Computed values

tetragonal GeTe$_2$ (space group No. 139)
functional: rVV10
remark: without LO-TO splitting
maximum zone-center phonon frequency (no LO-TO splitting): 162 1/cm

In2Al3P4As (space group R3m), on the lattice of In2Ga3P4As
functional: r2SCAN
lowest zone-centre optic mode frequency (negative when imaginary): 42.52 1/cm

tetragonal Cu$_2$InAlSe$_4$ (space group No. 82)
functional: r2SCAN
largest normal-mode wavenumber at the simulation cell's Brillouin-zone center: 343.2 1/cm

Hf3Mg2 (space group R-3m)
functional: MACE-MPA-0 (machine-learned potential)
lowest zone-centre optic mode frequency (negative when imaginary): 78.23 1/cm

tetragonal La$_2$Cr$_2$O$_3$Se$_2$ (space group No. 139), same cell size and shape as La$_2$Cr$_2$O$_3$S$_2$
functional: LAK
density of electronic states g(E) within roughly 0.2 eV on either side of the Fermi level: 0.219 states/eV per atom
spin polarization around the Fermi energy: 98.17 %
largest single-site spin moment (m$_{max}$): 3.680 Bohr magnetons

orthorhombic GaHI (space group No. 71)
functional: PBEsol
low-frequency dielectric constant: 18.4

monoclinic CaOBr (space group No. 12)
functional: LDA
lowest zone-centre optic mode frequency (negative when imaginary): 68.25 1/cm

ScPt3Al2 (space group P4/mmm), on the lattice of ScIr3Al2
functional: LDA
density of electronic states g(E) within roughly 0.2 eV on either side of the Fermi level: 0.407 states/eV per atom

In2AlGaSe4 (space group P1), -0.8% biaxial strain in the (001) plane
functional: PBEsol
E$_{strain}$: 0.678 meV/atom
half-trace of the in-plane stress tensor (compression negative): -0.539 GPa

Sr2SbSnAs (space group P21/m)
functional: PBEsol
formation energy: -0.79 eV atom⁻¹

rhombohedral K$_2$LaTlI$_6$ (space group No. 146)
functional: r2SCAN
remark: doubtful: two programs disagree under PBEsol
computed band gap: 3.32 eV

rhombohedral BTe (space group No. 160)
functional: vdW-DF-cx
average volume per atom: 20.8 Å^3/atom

YGa2AlAs4 (space group I-42m)
functional: r2SCAN
formation energy: -0.59 eV atom⁻¹

zincblende BeTe, +6.75% shear, axes [110] and [001]
functional: PBEsol+D3(BJ)
remark: without LO-TO splitting
maximum zone-center phonon frequency (no LO-TO splitting): 509 1/cm
measured: BeTe (F-43m): highest zone-centre phonon 461 cm⁻¹ (film, Raman scattering)

tetragonal AcSeBr (space group No. 129)
functional: PBEsol
largest normal-mode wavenumber at the simulation cell's Brillouin-zone center: 178.3 1/cm

La4SeS3Cl4 (space group Pm)
functional: HSE06
compression modulus: 61 GPa

orthorhombic LaScO$_3$, under biaxial strain of +0.8% in the (001) plane
functional: r2SCAN+SOC
average volume per atom: 13.4 Å^3/atom
measured: unstrained LaScO3 (Pnma): volume 13.31 Å³/atom (diffraction)

trigonal Ga$_3$AlN$_3$As (space group No. 156)
functional: r2SCAN
formation energy: -0.41 eV atom⁻¹

orthorhombic Ba$_2$Y$_2$AsP (space group No. 74), same cell size and shape as Ba$_2$Sc$_2$AsP
functional: HSE06
computed band gap: 0.00 eV

hexagonal Ti$_4$Zn$_3$ (space group No. 191)
functional: PBEsol
remark: without LO-TO splitting
maximum zone-center phonon frequency (no LO-TO splitting): 290 1/cm

monoclinic Cd$_3$Te$_2$Se (space group No. 8)
functional: bond-order (force field)
average volume per atom: 31.7 Å^3/atom

LaCo2B2 (space group I4/mmm), at 3 GPa
functional: r2SCAN
a-axis length: 3.562 Å
unit cell dimension c: 10.18 Å
mass per unit volume: 7.156 g/cm3
average nearest-neighbor distance ⟨d$_{NN}$⟩: 2.183 Å
shortest center-to-vertex distance in the Co coordination polyhedron: 1.967 Å
longest Co bond length in the first coordination shell: 1.967 Å
measured: LaCo2B2 (ThCr2Si2 type, I4/mmm) at ambient pressure: a = 3.61, c = 10.2 Å (polycrystal, powder X-ray diffraction)

monoclinic KTlAu$_4$Nb$_2$S$_8$ (space group No. 6)
functional: r2SCAN
remark: without LO-TO splitting
maximum zone-center phonon frequency (no LO-TO splitting): 423 1/cm

tetragonal Hf$_2$ZnIn (space group No. 123)
functional: PBEsol
formation energy: -0.20 eV atom⁻¹